Calculated properties

formula, space group, theory, result, lab value
MnFeO3(OH), P2, r2SCAN+rVV10, density 4.94 g cm⁻³; cohesive energy per atom 4.88 eV/atom, -
CsSn2Br5, I4/mcm, r2SCAN+rVV10, shear modulus of elasticity 9 GPa; Young modulus 23 GPa, -
Ca2Be2ZrN4, R-3m, r²SCAN, E_form -1.41 eV/atom, -
FeCl3, Im-3, r2SCAN+U+rVV10, V/N 22.8 Å^3/atom, FeCl3 (R-3): volume = 23.04 Å³/atom (diffraction)
LiCo2O4, P2/m, r2SCANh, theoretical energy gap 1.57 eV, -
NaVO2F2, P21, GGA-PBE, density 2.94 g cm⁻³; formation energy with respect to competing phases -56 meV per atom; cohesive energy per atom 5.11 eV/atom, -
Li7Ag5Sb4, P-43m, GGA-PBE, density 5.96 g cm⁻³; formation energy with respect to competing phases 11 meV per atom; cohesive energy per atom 2.56 eV/atom; electronic DOS g(E_F) 0.041 per eV per atom, -
GaTaF6, P-1, r²SCAN, V/N 13.1 Å^3/atom, -
K3AgO2, Ibam, r²SCAN, V/N 20.3 Å^3/atom, K3AgO2 (P212121): volume = 21.24 Å³/atom (diffraction)
NaMnO2, Cmcm, r2SCAN+rVV10, V/N 12.6 Å^3/atom, NaMnO2 (C2/m): volume = 10.70 Å³/atom (diffraction)
LiCu5Si2, Pmm2, r²SCAN, density 6.76 g cm⁻³; formation energy with respect to competing phases 43 meV per atom; cohesive energy per atom 3.91 eV/atom; electronic DOS g(E_F) 0.26 per eV per atom, -
NaFe2F6, Cm, r2SCAN+rVV10, maximum atomic magnetic moment μ_max 3.73 Bohr magnetons; saturation magnetic polarisation J_s 0.00 T; magnitude of the spin polarisation P at the Fermi energy 4 %, -